[HSE06 hybrid DFT] Ba1 In4 Ir1 Rh2(10-10) in R-3m, #166, 5.2 Å film: computed band gap = 0.00 eV
[r²SCAN+D3(BJ)+SOC] Pt1 S9 Se1 Sn4 in Cm, #8: computed band gap = 1.59 eV
[HSE06 hybrid DFT] hexagonal terbium(III) oxide(0001), 5.8 Å film (remark: doubtful): computed band gap = 4.38 eV; vs experimental value: bulk Tb2O3 (Ia-3): band gap = 3.8 eV (optical edge)
[PBEsol+D3(BJ)] As1 In4 P3(11-20) in P3m1, #156, 4.2 Å film: computed band gap = 1.96 eV
[HISS] Y3PdCu2 in P4/mmm, (110) surface, 9.7 Å film: computed band gap = 0.00 eV
[HISS] In2 S1 Se1 in Pmn21, #31: computed band gap = 1.85 eV
[HISS] SrMg2As2 in P-3m1, (11-20) surface, 8.8 Å film: computed band gap = 2.15 eV
[r²SCAN+rVV10] Hf2Ni4ZnGa in P-3m1, (10-10) surface, 10.5 Å film: computed band gap = 0.00 eV
[HSE06 hybrid DFT] Cs2 I6 Th1 in P-3m1, #164: computed band gap = 4.07 eV
[r2SCAN meta-GGA] Ta2MoCo in P4/mmm: computed band gap = 0.00 eV
[HSE06 hybrid DFT] Ba2CaTaO6 in C2/m: computed band gap = 0.00 eV
[HSE06 hybrid DFT] MoAl in Fd-3m: computed band gap = 0.00 eV
[HSE06 hybrid DFT] C1 N3 Nb2 Ti2 in C2/m, #12: computed band gap = 0.00 eV
[r2SCAN meta-GGA] Al1 Au1 Ca1 Sr1(010) in Amm2, #38, 8.7 Å film: computed band gap = 0.00 eV
[r²SCAN+SOC] Pt5 S4 in P21/c, #14: computed band gap = 0.00 eV
[HSE12s+SOC] Al1 As5 Ga2 In2 in I-4m2, #119: computed band gap = 1.06 eV
[HSE06 hybrid DFT] Cu1 P2 Zr1(100) in P4/nmm, #129, 5.3 Å film: computed band gap = 0.00 eV
[DFT (PBEsol)] Ca2 Cu4 Ga2 La1(110) in C2/m, #12, 7.8 Å film: computed band gap = 0.00 eV
[HISS] PaO2 in Fm-3m, (110) surface, 3.8 Å film: computed band gap = 0.00 eV
[HSE06 hybrid DFT] La2Rh3Ge in P63/mmc, (10-10) surface, 9.7 Å film: computed band gap = 0.00 eV
[HSE06 hybrid DFT] Ni2 Ti3 Zr2(110) in C2/m, #12, 14.3 Å film: computed band gap = 0.00 eV
[DFT (PBEsol)] SrScCuTe3 in P21/m (remark: doubtful: the gap is so narrow that the bands may be crossed or inverted): computed band gap = 0.09 eV
[HSE06 hybrid DFT] Ba1 Ga3 Pt1(100) in I4mm, #107, 13.4 Å film: computed band gap = 0.00 eV
[HISS] L12 ScRh3: computed band gap = 0.00 eV